| formula | space group | system | functional | result | observed |
|---|---|---|---|---|---|
| cubic Ni$_3$PdSn$_4$Zr$_4$ | P$\bar{4}$3m | - | DFT-r2SCAN | formation energy -0.8 eV per atom | - |
| trigonal ordered ZnSe$_{0.5}$Te$_{0.5}$ | P3m1 | - | DFT-r2SCAN | lattice constant a 4.162 Å; lattice constant c 6.835 Å; density 5.463 g/cm³; mean distance to the nearest neighbour 2.505 Å; shortest distance between two atoms 2.453 Å | - |
| 2H-LiNbS$_2$ | - | (10$\bar{1}$0) face, t$_{film}$ = 14.4 Å | PET-OMat-S (machine-learned potential) | surface energy 1.3 J/m² | - |
| tetragonal CoGePtSi | P4mm | - | DFT (LDA) | mean Fermi velocity 3.393 10⁵ m/s | - |
| Mg4ZnO5 | C2/m | - | DFT-PBE | lattice constant a 10.01 Å; lattice constant b 3.021 Å; lattice constant c 7.393 Å | - |
| tetragonal CGe$_2$Pb$_2$Sn | I$\bar{4}$m2 | (1 0 0) face, t$_{film}$ = 6.2 Å | DFT-PBEsol | work function 4.1 eV | - |
| tetragonal Au$_3$Cu | P4/mmm | biaxially strained by +1.5% in the (001) plane | WC | density of states within about 0.4 eV of the Fermi level 0.290 states/eV per atom | - |
| L10 CoPt | - | (1 1 0) face, t$_{film}$ = 9.4 Å | DFT-PBE | net magnetic moment 1.1 μB per atom | - |
| monoclinic AlGaN$_5$ScY$_2$ | Cm | - | DFT-PBE | hole mass (harmonic mean over directions) 0.509 m_e | - |
| tetragonal Bi$_2$OS$_2$ | P4/nmm | sheet, 1-layer-thick film | PET-MAD-S 1.6+D3(BJ) (machine-learned potential) | cleavage energy 0.6 J/m² | - |
| Au | - | (111) film, thickness ≈ 12 Å, Fe substituted for the outermost Au | DFT-PBEsol | density of states within about 0.2 eV of the Fermi level 1.076 states/eV per atom; spin polarisation near the Fermi level -70.00 %; largest spin moment on one atom 2.969 μB | - |
| trigonal MoNbSSe$_3$ | P3m1 | P at the S position, 1 in every 4 substituted | PBE+D3(BJ) | substitution energy 1.9 eV | - |
| monoclinic ordered W$_{0.5}$Mo$_{0.5}$Si$_2$ | C2/m | (1 0 0) face, t$_{film}$ = 8.1 Å | DFT-PBE | mean distance to the nearest neighbour 2.562 Å; distance between the film's outermost nuclei 6.235 Å; shortest distance between two atoms 2.529 Å | - |
| tetragonal ordered Ba$_{0.5}$Sr$_{0.5}$Te | P4/mmm | - | r²SCAN+D3(BJ) | mean electronic relative permittivity 5.380; long-wavelength refractive index (mean over directions) 2.320 | - |
| chalcopyrite CuAlS2 | I-42d | - | DFT-HSE06 | computed band gap 3.0 eV | band gap 3.5 eV (optical absorption and thermoreflectance) |
| trigonal ordered Cd$_{0.5}$Hg$_{0.5}$S$_{0.5}$Se$_{0.5}$ | P3m1 | (11$\bar{2}$0) face, t$_{film}$ = 8.5 Å | DFT-PBEsol | computed smallest direct gap 1.216 eV | - |